Calculated properties

formula, symmetry, case, method, result, measured
anatase TiO2, I41/amd, +2% [001] uniaxial strain, LDA, computed E_gap 2.1 eV, "unstrained TiO2 (anatase, I41/amd): band gap 3.2 eV"
HfN, P63/mmc, +1.2% uniaxial strain along [0001], PBEsol, lowest optical-branch frequency at the BZ center (negative for an imaginary mode) 128.0 cm⁻¹, -
ordered Rb0.5K0.5NbO3, P4/mmm, "uniaxially strained by +1.6% along [001], zero transverse strain", r2SCAN, mean nearest-neighbour distance 2.182 Å; d_min(Rb–first shell) 2.842 Å; d_max from Rb to its first coordination shell 2.875 Å, -
Si2COS, Cc, -1.6% [010] uniaxial strain, PBE0@PBE, computed minimum direct band gap 4.711 eV, -
SnI4, P-43m, -, GW (G₀W₀@PBE), computed E_gap 2.5 eV, "SnI4 (Pa-3): optical gap 2.6 eV (film, UV-vis absorption)"
CaHf2O5, Cmcm, +0.75% (001) biaxial strain, r2SCAN, electron effective mass m* 1.79 mₑ, -
MgZn5O6, P3m1, -, LDA, electron effective mass m* 0.18 mₑ, -
YAlN2, R-3m, -, PET-OMAD-S (machine-learned potential), bulk modulus B_0 200 GPa, -